1. Lu2NiPd (P4/mmm): isotropic Eliashberg theory in PBEsol superconducting transition temperature from isotropic Eliashberg theory 0.0 K
2. orthorhombic LaPd (Cmcm): isotropic Eliashberg theory in PBEsol superconducting transition temperature from isotropic Eliashberg theory 0.2 K
3. cubic PtSbTe (P2_13): isotropic Eliashberg theory in PBEsol superconducting transition temperature from isotropic Eliashberg theory 1.0 K
4. cubic BeGeLiRh (F-43m): isotropic Eliashberg theory in PBEsol superconducting transition temperature from isotropic Eliashberg theory 10.5 K
5. hexagonal Au2Ba2GeSi (P-6m2): isotropic Eliashberg theory in PBEsol superconducting transition temperature from isotropic Eliashberg theory 4.7 K
6. tetragonal CuGeP2 (P-4m2): isotropic Eliashberg theory in PBEsol superconducting transition temperature from isotropic Eliashberg theory 0.0 K
7. BaZn (Pm-3m): isotropic Eliashberg theory in PBEsol superconducting transition temperature from isotropic Eliashberg theory 0.9 K
8. Th2TlSb (R-3m): isotropic Eliashberg theory in PBEsol superconducting transition temperature from isotropic Eliashberg theory 0.0 K
9. rhombohedral As2NbS2 (R3m): isotropic Eliashberg theory in PBEsol superconducting transition temperature from isotropic Eliashberg theory 5.2 K
10. hexagonal Ba5In3SnTl2 (P-6m2): isotropic Eliashberg theory in PBEsol superconducting transition temperature from isotropic Eliashberg theory 0.4 K
11. ScS (P63/mmc): isotropic Eliashberg theory in PBEsol superconducting transition temperature from isotropic Eliashberg theory 0.0 K; vs experimental value: ScS (Fm-3m): superconducting temperature 4.8 K (by specific heat, on a polycrystal)
12. trigonal Cu2GaSr2 (P-3m1): isotropic Eliashberg theory in PBEsol superconducting transition temperature from isotropic Eliashberg theory 0.0 K